DFT results

PBEsol run on GaNaS2 [I4/mcm] finished: volume per atom = 19.7 Å^3/atom
revTPSS run on W2MoGe3Si3 [I4mm], -2% biaxial strain in the (001) plane finished: volume per atom = 13.6 Å^3/atom
PET-MAD-S 1.6 (machine-learned potential) run on RbPb2I5 [I4/mcm], at 2 GPa finished: volume per atom = 36.5 Å^3/atom
r2SCAN run on GeHfO4 [P63mc], ordered, space group P3m1, 100% unlike pairs finished: volume per atom = 25.2 Å^3/atom [experiment: GeHfO4 (I41/a): volume = 10.34 Å³/atom (diffraction)]
PBE run on Ga6PAs2Sb3 [Pm], -0.75% uniaxial strain along [001] finished: volume per atom = 26.1 Å^3/atom
PET-MAD-S 1.6 (machine-learned potential) run on tetragonal O3SrZr finished: volume per atom = 13.9 Å^3/atom [experiment: O3SrZr (Pnma): volume = 13.79 Å³/atom (diffraction)]
r2SCAN run on SrFe2HfO6 [R3], +1% biaxial strain in the (0001) plane finished: volume per atom = 11.9 Å^3/atom
RPBE run on CuSn [P6/mmm] finished: volume per atom = 20.6 Å^3/atom [experiment: CuSn (P63/mmc): volume = 19.33 Å³/atom (diffraction)]
PBEsol run on Ga2N5Sc3 [I4/mmm], (100) biaxial strain, ε = +3% finished: volume per atom = 11.1 Å^3/atom
AM05 run on Sn2GeSiO8 [I-4] finished: volume per atom = 10.1 Å^3/atom
PBE run on NiPt3Si4 [Pm], (001) biaxial strain, ε = -2.4% finished: volume per atom = 14.3 Å^3/atom
PBE run on MnS [P63/mmc], at 3 GPa finished: volume per atom = 15.2 Å^3/atom [experiment: MnS (F-43m) at ambient pressure: volume = 21.95 Å³/atom (diffraction)]